Calculated properties

According to MACE-MPA-0 (machine-learned potential), BiSb (space group F-43m) has an energy relative to the P21/m phase of 219.7 meV/atom. At the rev-vdW-DF2 level, Pt3In2 (space group P63/mmc) (-2.25% uniaxial strain along [0001], other dimensions held) shows a calculated energy band gap of 0.00 eV. Measurements on unstrained Pt3In2 (P63/mmc) find a band gap of 0 eV (a metal, no gap). According to GW (G0W0@PBE), HfZrO4 (space group R-3m) has a calculated energy band gap of 5.03 eV. At the DFT (PBE) level, Ni3Pd3Na2Ge4 (space group P6/mmm) (+1% axial strain in the [0001] direction) shows a cell volume per atom of 16.8 Å³/atom. According to DFT (PBEsol), VZrSiGe (space group Pmm2) (10 GPa) has a cell volume per atom of 15.0 Å³/atom. At the MACE-MPA-0 (machine-learned potential) level, MgLa3 (space group Pm-3m) shows a G_VRH of 15.22 GPa, a Young's modulus (Voigt–Reuss–Hill average) of 37.60 GPa, a stiffness matrix element C11 of 36.33 GPa, a stiffness matrix element C12 of 17.34 GPa, a stiffness matrix element C44 of 20.88 GPa and a Hill-averaged Poisson ratio of 0.235. According to DFT (r2SCAN), Al3CoRu2 (space group Pmmm) (remark: doubtful) has a near-Fermi-level density of states (DOS, window half-width ≈ 0.4 eV) of 0.583 states/eV per atom. According to DFT (LDA), Pb3Se2Te (space group Immm) (-0.8% axial strain in the [010] direction) has an orientationally averaged effective hole mass (harmonic average) of 0.116 m_e. According to revPBE+D3(BJ), AlGa2InO6 (space group Cm) ((010) biaxial strain, ε = +1%) has an electron effective mass m* of 0.25 m_e. At the DFT (PBE) level, ScBa6Na (space group P-6m2) shows a near-Fermi-level density of states (DOS, window half-width ≈ 0.2 eV) of 1.970 states/eV per atom. At the DFT (PBEsol) level, a 2D slab of Mo3TaSe8 shows a WF of 5.38 eV. At the PET-MAD-S 1.6 (machine-learned potential) level, GaTlTe2 (space group I4/mcm) shows an E_f of -0.07 eV/atom. According to EAM (force field), Mo6Ti (space group Fmmm) ((010) biaxial strain, ε = -1.6%) has a total energy per atom referenced to zero strain of 11.05 meV/atom and an average in-plane stress (tensile positive) of -7.169 GPa. At the DFT (PBE) level, CdMg3O4 (space group Pm-3m) (cell parameters taken from Mg3ZnO4) shows an average nearest-neighbor distance of 2.136 Å and a mean distance d_avg of the 6 nearest atoms from the Cd site of 2.136 Å. At the MACE-MPA-0 (machine-learned potential) level, NiCoFePt (space group Pmm2) shows a G_VRH of 77.97 GPa, a Young's modulus (Voigt–Reuss–Hill average) of 206.2 GPa, a Hill-averaged Poisson ratio of 0.323, a longitudinal acoustic velocity (polycrystalline average) of 4.955 km s⁻¹, a polycrystalline shear wave velocity of 2.536 km s⁻¹ and a Debye temperature ΘD from the average sound velocity of 363.3 K. According to GLLB-SC, NbYO4 (space group P21) has a calculated minimum direct band gap of 5.120 eV. As measured, NbYO4 (monoclinic fergusonite, C2/c) has a band gap of 4.56 eV (powder, 300 K, diffuse reflectance). At the rev-vdW-DF2 level, PtHfS2Te2 (space group Pm) ((001) biaxial strain, ε = +1%) shows a cell volume per atom of 24.2 Å³/atom. At the PET-MAD-S 1.6 (machine-learned potential) level, Zn2MgO3 (space group Cmc21) (+3% biaxial strain in (001), no Poisson relaxation) shows a total energy per atom referenced to zero strain of 19.74 meV/atom and an average in-plane stress (tensile positive) of 8.434 GPa. At the SevenNet-l3i5 (machine-learned potential) level, Co8Nb3Ta (space group R3m) (+0.8% axial strain in the [0001] direction) shows a cell volume per atom of 12.8 Å³/atom. At the PET-OMAD-S (machine-learned potential) level, InSc4N5 (space group I4/mmm) shows a cell volume per atom of 11.4 Å³/atom. According to PET-MAD-S 1.6+D3(BJ) (machine-learned potential), GaBNAs (space group P-6m2) (2 GPa) has a cell volume per atom of 16.2 Å³/atom. According to DFT (PBEsol), Au5FBr4 (space group I4/mmm) has an E_f of 0.08 eV/atom. According to SevenNet-0 (machine-learned potential), GeSn2N4 (space group Pm) (remark: without LO-TO splitting) has a highest phonon wavenumber at q = 0 (without LO–TO splitting) of 763 cm-1. At the DFT (r2SCAN) level, HfVN2 (space group P4/mmm) shows a net magnetic moment μ of 0.53 μB per atom. At the CHGNet 0.3.0+D3(BJ) (machine-learned potential) level, Al4Te2SeS (space group P3m1) (+3% biaxial strain in (0001), no Poisson relaxation) shows a lowest zone-center optical phonon frequency (negative if imaginary) of 15.55 cm-1. According to DFT (PBE), MnCr4Si3 (space group I4/mcm) has a net magnetic moment μ of 0.78 μB per atom. According to MACE-MPA-0 (machine-learned potential), WMoN2 (space group Imm2) (-0.5% uniaxial strain along [010]) has a total energy per atom referenced to zero strain of 0.657 meV/atom and a tension-positive uniaxial stress of -4.255 GPa. At the PBE+D3(BJ) level, NaSbBr2Cl2 (space group Pm) shows a cell parameter a of 6.556 Å, a lattice constant b of 4.060 Å, a unit-cell edge length c of 7.157 Å, a calculated density of 3.514 g/cm3, an average nearest-neighbor distance of 2.729 Å and a conventional-cell β of 111.4 °. According to HSE06@PBE, double perovskite MoCaBa2O6 ((001) biaxial strain, ε = -1.5%) has a calculated energy band gap of 3.86 eV. At the PBE+SOC level, HfNb4N5 (space group Immm) shows a near-Fermi-level density of states (DOS, window half-width ≈ 0.2 eV) of 0.345 states/eV per atom. At the LAK level, Mg2Na4SeS3 (space group Amm2) (remark: doubtful: it includes the strain energy of another functional's geometry) shows an energy per atom referenced to the Fmm2 atomic arrangement of 1.931 meV/atom. According to HSE06@PBE, RbAsF6 (space group R-3) (-1.6% axial strain in the [0001] direction) has a calculated minimum direct band gap of 7.671 eV.